Q: What does MACE-MPA-0+D3(BJ) (machine-learned potential) give for sodium antimonate (NaSbO$_3$) [No. 127]?
A: The softest optical mode frequency at q = 0 (negative if unstable) is 93.24 cm-1.

Q: What does PBE give for antiperovskite Ni$_2$Fe$_2$N [No. 123]?
A: The magnetic moment per atom is 1.23 μB/atom.

Task: estimate the PBE result for ordered Hf$_{0.4}$Zr$_{0.6}$O$_2$ [No. 12].
Answer: ΔE$_f$ -3.42 eV/atom

As measured, unstrained ZnSnO3 (R-3) has a band gap of 3.7 eV (powder, optical absorption).
Q: What does PBEsol give for zinc metastannate (ZnSnO$_3$) [No. 12] (uniaxial strain ε = -1% along [010])?
A: The theoretical minimum direct energy gap is 0.839 eV.

Task: estimate the rev-vdW-DF2 result for Heusler Ru$_2$FeSn.
Answer: ΔE$_f$ 0.03 eV/atom

Task: estimate the PBE0@PBE result for Ga2Al2P3As [Pm] (+3.6% uniaxial strain along [100]).
Answer: theoretical energy band gap 2.41 eV

Q: What does WC give for Mg3ZnO4 [Pm-3m] (remark: doubtful: it includes the strain energy of another functional's geometry)?
A: The ΔE relative to C2/m is -1.42 meV per atom.

Q: What does PBE give for CaTaFe$_4$ [No. 216]?
A: The magnetic moment per atom is 0.97 μB/atom.

Task: estimate the PBE+D3(BJ) result for zinc germanium nitride (ZnGeN$_2$) [No. 160].
Answer: B$_0$ 156 GPa

Task: estimate the r2SCAN result for WTi$_3$Si$_2$Ge$_2$ [No. 6] (biaxial ε$_∥$ = -2.4%, (001) plane) (remark: doubtful: the average over energy may be far from the value at the Fermi level itself, and can even change the other way).
Answer: DOS within ~0.2 eV of E$_F$ 0.423 states/eV per atom

Task: estimate the PBE result for BaLaGaO$_4$ [No. 107] (uniaxial strain ε = +3% along [001]) (remark: doubtful).
Answer: longitudinal stress in uniaxial tension (+) or compression (−) -0.583 GPa

Task: estimate the RPBE result for rock-salt lanthanum phosphide [No. 225] ((001) plane strained biaxially by +2.4%, remaining dimensions unchanged).
Answer: strain energy per atom 16.32 meV per atom and mean in-plane stress σ$_∥$ (positive = tensile) 3.587 GPa

Task: estimate the rigid-ion Morse (force field) result for GeSi$_2$O$_6$ [No. 5].
Answer: cell volume per atom 13.7 Å³/atom

Q: What does PBE give for In$_2$ScAlN$_4$ [No. 8] (uniaxial strain ε = -2% along [100])?
A: The cell volume per atom is 14.1 Å³/atom.

Q: What does PET-OMat-S (machine-learned potential) give for titanium disilicide (TiSi$_2$) [No. 225] (remark: doubtful: the cell is unstable against strain in DFT)?
A: The elastic modulus C$_{11}$ is 35.16 GPa, the elastic modulus C$_{12}$ is 128.4 GPa and the elastic modulus C$_{44}$ is 3.71 GPa.

Q: What does PW91 give for BaZn2Ga2 [P4/nmm]?
A: The cell volume per atom is 22.6 Å³/atom.

Task: estimate the PBEsol result for w-boron nitride [No. 186] (uniaxial strain ε = +1.2% along [1$\bar{1}$00]).
Answer: direction-averaged hole mass m$_h$ (harmonic mean) 0.690 m_e

Task: estimate the r2SCAN result for HfWO$_5$ [No. 31] (remark: doubtful).
Answer: direction-averaged hole mass m$_h$ (harmonic mean) 2.913 m_e

Q: What does HSE06 give for PbTi2SiO6 [P4mm] (on the lattice of PbTi2GeO6)?
A: The theoretical minimum direct energy gap is 1.872 eV.

Task: estimate the r2SCAN result for strontium aluminum tantalate (Sr$_2$AlTaO$_6$) [No. 123] (at the lattice parameters of Sr$_2$ScTaO$_6$) (remark: doubtful).
Answer: electron effective mass 0.46 m_e

Q: What does GFN1-xTB (tight binding) give for Co$_2$PtNiSi$_4$ [No. 6] (+6.75% shear deformation between [100] and [010]) (remark: doubtful: it relaxed to a cell whose proportions differ from the given one's by over 8%)?
A: The strain energy per atom is 10.06 meV per atom and the shear stress is 3.455 GPa.

Q: What does PBE give for Bi$_2$VAsO$_8$ [No. 82] (biaxial ε$_∥$ = +0.8%, (110) plane)?
A: The cell volume per atom is 13.2 Å³/atom.

When Co (Fm-3m) is measured, the saturation moment per atom is 1.753 μB (fcc, 0 K).
Q: What does WC give for face-centered cubic cobalt?
A: The magnetic moment per atom is 1.65 μB/atom.

Q: What does PBE+D3(BJ) give for thallium gallium sulfide (TlGaS$_2$) [No. 187] (remark: doubtful: the gap is so narrow that the bands may be inverted)?
A: The direction-averaged hole mass m$_h$ (harmonic mean) is 0.125 m_e.

Task: estimate the PET-OMat-S (machine-learned potential) result for RbKMg$_2$F$_6$ [No. 123] (biaxial ε$_∥$ = -1.6%, (001) plane).
Answer: cell volume per atom 13.4 Å³/atom

Q: What does PBE give for ordered W$_{0.5}$Mo$_{0.5}$ [No. 65] (biaxial ε$_∥$ = -3.6%, (001) plane) (remark: without LO-TO splitting)?
A: The highest phonon wavenumber at q = 0 (without LO–TO splitting) is 242 cm-1.

Task: estimate the PET-OMat-S (machine-learned potential) result for ordered Hf$_{0.75}$Ti$_{0.25}$W$_2$ [No. 160] (uniaxial strain ε = +0.8% along [0001]).
Answer: cell volume per atom 18.2 Å³/atom

Task: estimate the MACE-MPA-0 (machine-learned potential) result for MgPbSn$_2$O$_6$ [No. 146].
Answer: ΔE$_f$ -1.86 eV/atom

Q: What does PET-OMat-S+D3(BJ) (machine-learned potential) give for ordered Cd$_{0.5}$Zn$_{0.5}$O [No. 156] (under 20 GPa)?
A: The softest optical mode frequency at q = 0 (negative if unstable) is -39.71 cm-1.

Task: estimate the LDA result for ScInAl$_2$As$_4$ [No. 156] ((0001) plane strained biaxially by +1.5%, remaining dimensions unchanged).
Answer: direction-averaged hole mass m$_h$ (harmonic mean) 0.296 m_e, strain energy per atom 4.893 meV per atom and mean in-plane stress σ$_∥$ (positive = tensile) 2.099 GPa

Task: estimate the r2SCAN result for Sr$_3$Ti$_2$PbO$_9$ [No. 123] (remark: doubtful: it includes the strain energy of another functional's geometry).
Answer: ΔE$_f$ -2.90 eV/atom

Task: estimate the RPBE result for K2ClBr [P4/mmm] (at 1.5 GPa).
Answer: direction-averaged hole mass m$_h$ (harmonic mean) 1.636 m_e